At the r²SCAN level, Pd<sub>4</sub>AlHfCd<sub>2</sub> (space group P4/nmm) (2 + 2 superlattice) shows a calculated band gap of 0.00 eV.
At the PET-OMat-S (machine-learned potential) level, Ga<sub>3</sub>Rh<sub>2</sub>Mg<sub>2</sub> (space group C2/m) shows an elastic Debye temperature of 306.4 K.
According to MS-B86bl, TaRhCoCd (space group I-4m2) (remark: doubtful: it includes the strain energy of another functional's geometry) has an energy of formation of -0.12 eV/atom.
According to PBEsol, Al<sub>2</sub>Pt<sub>2</sub>NiTi (space group Amm2) has a volume of 14.0 Å³/atom.
At the r²SCAN level, InGaV2O8 (space group P-1) (2 + 2 superlattice) shows a volume of 10.5 Å³/atom.
According to rev-vdW-DF2, RuNb<sub>5</sub>SiGe (space group P-4m2) (2 + 2 superlattice) (remark: doubtful: it includes the strain energy of another functional's geometry) has an energy of formation of -0.37 eV/atom.
At the PBEsol level, Cr<sub>3</sub>Ge (space group P6<sub>3</sub>/mmc) shows a density of states within about 0.4 eV of the Fermi level of 1.026 states/eV per atom.
At the r²SCAN level, BiAg<sub>2</sub>Sb (space group Pma2) (2 + 2 superlattice) (remark: doubtful) shows a refractive index at 589 nm of 1.845.
According to r²SCAN, hcp Ru (space group P63/mmc) has a density of states within about 0.4 eV of the Fermi level of 0.794 states/eV per atom.
At the PET-MAD-S 1.6 (machine-learned potential) level, ZnRu<sub>2</sub>Nb (space group P4/mmm) shows a volume of 14.6 Å³/atom.
According to PET-MAD-S 1.6 (machine-learned potential), Ba2PtCuBiSb (space group P3m1) (2 + 2 superlattice) has a bulk modulus of 51 GPa.
At the SevenNet-l3i5 (machine-learned potential) level, RuCoCaSiGe (space group P4mm) (1 + 1 superlattice) shows a bulk modulus of 96 GPa.
According to r2SCAN+D3(BJ), a nanosheet of VSe<sub>2</sub>H (two layers, parallel, Se over V) has an electron affinity of 4.46 eV.
According to r²SCAN, CsBrCl2 (space group R-3m) (remark: doubtful) has a hole mass (harmonic mean over directions) of 2.276 m_e.
At the GW (G0W0 from HSE06) level, chalcopyrite SnZnAs<sub>2</sub> (space group I-42d) shows a calculated band gap of 0.79 eV. In the lab, it shows a band gap of 0.73 eV.
At the HSE06 level, rhombohedral TiBaO<sub>3</sub> shows a volume of 12.9 Å³/atom. As measured, it has a volume of 12.84 Å³/atom (diffraction).
At the r²SCAN level, ordered ZrVGe<sub>0.5</sub>Si<sub>0.5</sub> (space group P4mm) shows a calculated band gap of 0.00 eV.
At the r²SCAN level, AuPdLi (space group P-4m2) (2 + 2 superlattice) shows a density of states within about 0.4 eV of the Fermi level of 0.386 states/eV per atom.
According to PBEsol, IrHf (space group P4/mmm) has an energy of formation of -0.90 eV/atom. Experiment gives IrHf (phase not stated) a formation enthalpy of -196.1 kJ/mol (crystal structure not reported).
According to LC-ωPBE, ordered K<sub>0.5</sub>Na<sub>0.5</sub>CuSe (space group P-3m1) has a calculated band gap of 6.10 eV.
According to PET-OMat-S (machine-learned potential), Cu<sub>2</sub>ScLaCa<sub>2</sub>Se<sub>6</sub> (space group P-1) (2 + 2 superlattice) has a bulk modulus of 48 GPa.
According to r²SCAN, Al<sub>2</sub>RuFe (space group P4/mmm) has a density of states within about 0.4 eV of the Fermi level of 0.603 states/eV per atom, a spin polarisation near the Fermi level of -62.32 % and a largest spin moment on one atom of 2.153 μB.
At the PBEsol level, Y<sub>2</sub>SrS<sub>4</sub> (space group P2/m) shows a volume of 26.2 Å³/atom.
According to r2SCAN-L, AgAuAl2 (space group Pm) (3 + 3 superlattice) has a calculated band gap of 0.00 eV.
According to r²SCAN, Y<sub>6</sub>AsPTe<sub>4</sub> (space group P2<sub>1</sub>/m) (2 + 2 superlattice) has an energy of formation of -1.70 eV/atom.
According to SG4, ZrNbAl (space group P4/nmm) has an energy of formation of -0.29 eV/atom.
According to r²SCAN, Mn (space group Im-3m) has a volume of 10.5 Å³/atom. In the lab, Mn (I-43m) shows a volume of 12.20 Å³/atom (diffraction).
At the PBEsol level, CsBiS2 (space group R3m) shows a volume of 29.6 Å³/atom.
At the PET-MAD-S 1.6 (machine-learned potential) level, Ti<sub>2</sub>Si (space group P4/nmm) shows an elastic constant C44 of 60.98 GPa and a Poisson's ratio (Hill average) of 0.303.
According to HSE06, Pt<sub>2</sub>Ag<sub>3</sub>Ti<sub>3</sub> (space group R-3m) (1 + 1 superlattice) has a density of states within about 0.4 eV of the Fermi level of 0.678 states/eV per atom.
At the PBEsol level, CdCo<sub>2</sub>Nd (space group Pmma) (remark: doubtful: the run may have ended in a false, metastable or unconverged electronic or spin state) shows a density of states within about 0.4 eV of the Fermi level of 2.497 states/eV per atom and a spin polarisation near the Fermi level of 40.45 %.
At the PBEsol level, W2IrPt5 (space group Amm2) shows a volume of 15.0 Å³/atom.